{"compound": "Y15ScZr16O56", "space_group": "R-3m", "method": "r2SCAN meta-GGA", "calculated VBM–CBM gap [eV]": 3.34}
{"compound": "Cs₁₂Pb₁₁CrBr₂₄Cl₁₂", "space_group": "No. 2", "method": "r2SCAN meta-GGA", "calculated VBM–CBM gap [eV]": 1.31}
{"compound": "Ag2InBS4", "space_group": "I-4", "method": "an optimally tuned hybrid with spin-orbit coupling", "calculated VBM–CBM gap [eV]": 2.48}
{"compound": "Mg₂Cd₃Se₅", "space_group": "No. 36", "method": "r2SCAN+rVV10", "calculated VBM–CBM gap [eV]": 1.84}
{"compound": "SrCaAl2Si2N6", "space_group": "P1", "method": "r2SCAN meta-GGA", "calculated VBM–CBM gap [eV]": 3.77}
{"compound": "LaMg₃Ru", "space_group": "No. 62", "method": "r2SCAN meta-GGA", "calculated VBM–CBM gap [eV]": 0.00}
{"compound": "NaCu₂O₂", "space_group": "No. 62", "method": "r2SCAN meta-GGA", "calculated VBM–CBM gap [eV]": 0.99, "measured": "optical gap = 2.25 eV (for light polarised along the Cu²⁺ chains, between 7 and 300 K, by spectroscopic ellipsometry, on a single crystal)"}
{"compound": "Al₅Sb₃Te₃", "space_group": "No. 8", "method": "HSE06 hybrid DFT", "calculated VBM–CBM gap [eV]": 1.72}
{"compound": "PrLuSe3", "space_group": "Pnma", "method": "HSE06 hybrid DFT", "remark": "4f levels left out", "calculated VBM–CBM gap [eV]": 2.57, "measured": "PrLuSe3 (Cmcm): optical gap = 1.56 eV (at an unstated temperature, by diffuse reflectance)"}
{"compound": "Ni₃RuSi₄", "space_group": "No. 146", "method": "r2SCAN meta-GGA", "calculated VBM–CBM gap [eV]": 0.00}
{"compound": "MgCd4O5", "space_group": "R-3m", "method": "HSE06 hybrid DFT", "calculated VBM–CBM gap [eV]": 1.49}
{"compound": "SnSbSe₂Cl", "space_group": "No. 62", "method": "HSE06 hybrid DFT", "calculated VBM–CBM gap [eV]": 1.54}
{"compound": "BaMg8Cd23Se32", "space_group": "P-42m", "method": "HSEsol", "calculated VBM–CBM gap [eV]": 1.96}
{"compound": "Sr₅Ge₂N₆", "space_group": "No. 15", "method": "r2SCAN+rVV10", "calculated VBM–CBM gap [eV]": 1.84}
{"compound": "CuCd₂InS₄", "space_group": "No. 121", "method": "HSE06 hybrid DFT", "calculated VBM–CBM gap [eV]": 1.51}
{"compound": "Y₂Sc₆O", "space_group": "No. 139", "method": "r2SCAN meta-GGA", "calculated VBM–CBM gap [eV]": 0.00}